## AgAl₂CuS₄ (space group I4̄2m), 5 GPa
r2SCAN results
mean atomic volume: 18.6 A^3/atom

## ordered Si₂.₅Sn₁.₅C (space group Cm), 5 GPa
PBEsol results
mean atomic volume: 17.6 A^3/atom

## Br₂PSbSr₄ (space group P2₁/m)
HSE06 results
mean atomic volume: 35.0 A^3/atom

## cubic BaZrO3 (space group Pm-3m)
HSE06 results
mean atomic volume: 14.7 A^3/atom
measured: volume 14.73 Å³/atom (diffraction)

## Co₄Fe₅Ni (space group P2/m)
PBEsol results
mean atomic volume: 10.9 A^3/atom

## Ni₅Pr (space group P6/mmm), (0001) plane strained biaxially by +1.6%
CHGNet 0.3.0 (machine-learned potential) results
mean atomic volume: 14.3 A^3/atom
measured: unstrained Ni5Pr (P6/mmm): volume 14.12 Å³/atom (diffraction)

## Nb2O5 (space group P-1), at 16 GPa
PET-OMAD-S+D3(BJ) (machine-learned potential) results
mean atomic volume: 10.1 A^3/atom
measured: Nb2O5 (C2/c) at ambient pressure: volume 11.91 Å³/atom (diffraction)

## Hf₂S₈TaZr (space group P3m1)
LDA results
mean atomic volume: 20.1 A^3/atom

## orthorhombic Br₃CsPb
SevenNet-0 (machine-learned potential) results
mean atomic volume: 40.8 A^3/atom
measured: volume 39.66 Å³/atom (293 K, diffraction)

## CoTi₂ (space group I4/mmm)
PET-OMat-S (machine-learned potential) results
mean atomic volume: 14.3 A^3/atom
measured: CoTi2 (Fd-3m): volume 12.70 Å³/atom (diffraction)

## Se₄V₃ (space group P1̄), ε_[001] = -1.5%, uniaxial
r2SCAN results
remark: doubtful: it relaxed to a cell whose proportions differ from the given one's by over 8%
mean atomic volume: 19.5 A^3/atom
measured: unstrained Se4V3 (C2/m): volume 18.24 Å³/atom (diffraction)

## CaZrN2 (space group P4/nmm)
r2SCAN results
mean atomic volume: 16.1 A^3/atom

## AsAuC₂Mn₄ (space group P6̄m2)
HISS results
remark: doubtful
mean atomic volume: 13.8 A^3/atom

## Cr₂HfN₅Ti₂ (space group R3m)
r2SCAN results
mean atomic volume: 9.7 A^3/atom

## Co₂Ge₂Np (space group I4/mmm)
HSE06 results
remark: doubtful: the cells may be in different spin or electronic states, so their differences needn't come from the stated change
mean atomic volume: 16.0 A^3/atom

## ordered Si₀.₅Sn₀.₅ (space group Cm)
r2SCAN results
mean atomic volume: 29.4 A^3/atom

## Co₃NbRuTa (space group R3m)
PBEsol results
mean atomic volume: 13.0 A^3/atom

## ordered Mo₀.₂₅W₀.₇₅Te₂ (space group Cc)
r²SCAN+D3(BJ) results
mean atomic volume: 26.0 A^3/atom

## Fe₅Pd₃Pt₂ (space group P2/m)
HSE06 results
mean atomic volume: 14.3 A^3/atom

## Ba2ScAuSe6 (space group Fm-3m)
MACE-MPA-0 (machine-learned potential) results
mean atomic volume: 28.5 A^3/atom

## CdHg3Zn4Se8 (space group P3m1), +0.8% biaxial strain in the (10-10) plane
HSE06 results
mean atomic volume: 26.4 A^3/atom

## RhTi₆W₅ (space group Immm)
r2SCAN results
mean atomic volume: 15.7 A^3/atom

## Hf₅Ir (space group Cmmm), 4 GPa
PBEsol results
mean atomic volume: 18.9 A^3/atom

## L12 Pd₃Ti (space group Pm3̄m)
rSCAN results
mean atomic volume: 14.8 A^3/atom
measured: volume 13.94 Å³/atom (diffraction)